Calculated properties

## δ-Er$_{2}$S$_{3}$, structure from r2SCAN relaxation
HSE06 hybrid DFT results
remark: 4f levels left out
calculated energy band gap: 2.29 eV
experiment: band gap = 2.58 eV (monoclinic, single crystal)

## Ba$_{6}$BiB$_{3}$S$_{12}$ (#14), r2SCAN+rVV10 optimized structure
G0W0 from r²SCAN results
calculated energy band gap: 4.01 eV

## scheelite-type CaWO$_{4}$, structure from r2SCAN relaxation
G0W0 from r²SCAN results
calculated energy band gap: 6.56 eV

## GaCl$_{3}$ (#12)
rev-vdW-DF2 results
calculated energy band gap: 3.84 eV

## rock-salt LaP (Fm-3m)
r²SCAN+D4 results
calculated energy band gap: 0.09 eV

## Li2MoO3(TeO3) (P21/c)
HSEsol results
calculated energy band gap: 4.22 eV

## chalcopyrite CdSnP$_{2}$, r2SCAN+rVV10 optimized structure
r²SCANh results
calculated energy band gap: 1.30 eV
experiment: band gap = 1.17 eV (chalcopyrite, direct, lowest interband transition A)

## Zn3P2S8 (P-4n2)
r2SCAN meta-GGA results
calculated energy band gap: 2.72 eV
experiment: band gap = 3.12 eV (optical)